Q: What does r²SCAN+rVV10 give for As2 Se1 Te2 in R$\bar{3}$m, #166?
A: The formation energy from the elements is -0.05 eV atom⁻¹.

Task: estimate the r2SCAN meta-GGA result for Cu1 Sr3 Zn3 in C2/m, #12.
Answer: formation energy from the elements -0.17 eV atom⁻¹

Task: estimate the r2SCAN meta-GGA result for Nb1 O12 Ti5 in C2/m, #12.
Answer: formation energy from the elements -3.23 eV atom⁻¹

Task: estimate the r2SCAN meta-GGA result for Be1 Ge1 Nb2 in P2$_1$/m, #11.
Answer: formation energy from the elements -0.51 eV atom⁻¹

Q: What does r²SCAN+rVV10 give for Ba1 In2 Sb4 in P2$_1$/c, #14?
A: The formation energy from the elements is -0.41 eV atom⁻¹.

Q: What does r²SCAN+rVV10 give for InGeSe in R-3m?
A: The formation energy from the elements is -0.43 eV atom⁻¹.

Task: estimate the r2SCAN meta-GGA result for H1 N24 O8 Sc32 in Fmm2, #42 (no spin).
Answer: formation energy from the elements -2.45 eV atom⁻¹

Q: What does r2SCAN meta-GGA give for Ag1 Ba2 O3 in Immm, #71?
A: The formation energy from the elements is -2.04 eV atom⁻¹.

Q: What does r²SCAN+rVV10 give for Ge3 Li1 Sb1 Te5 in R3m, #160?
A: The formation energy from the elements is -0.22 eV atom⁻¹.

Task: estimate the r²SCAN+rVV10 result for Ge3 Sb3 Sc10 in P$\bar{6}$2m, #189.
Answer: formation energy from the elements -0.94 eV atom⁻¹

Q: What does r²SCAN+rVV10 give for TiS2 in R-3m?
A: The formation energy from the elements is -1.49 eV atom⁻¹.
As measured, TiS2 (P-3m1) has a formation enthalpy of -407 kJ/mol (powder, thermochemical tables of Kubaschewski et al.).

Task: estimate the r2SCAN meta-GGA result for CdZr6N4 in Cmcm.
Answer: formation energy from the elements -1.42 eV atom⁻¹

Task: estimate the r²SCAN+rVV10 result for Mo1 O5 Sr2 in Pnma, #62.
Answer: formation energy from the elements -2.88 eV atom⁻¹

Task: estimate the r2SCAN meta-GGA result for Ga4 Mn3 Ni9 in P4/mmm, #123.
Answer: formation energy from the elements -0.35 eV atom⁻¹

Q: What does HSEsol give for As1 In31 S16 Te32 in Cm, #8?
A: The formation energy from the elements is -0.44 eV atom⁻¹.

Task: estimate the r2SCAN meta-GGA result for Eu3 Pb7 in Cmmm, #65.
Answer: formation energy from the elements -0.51 eV atom⁻¹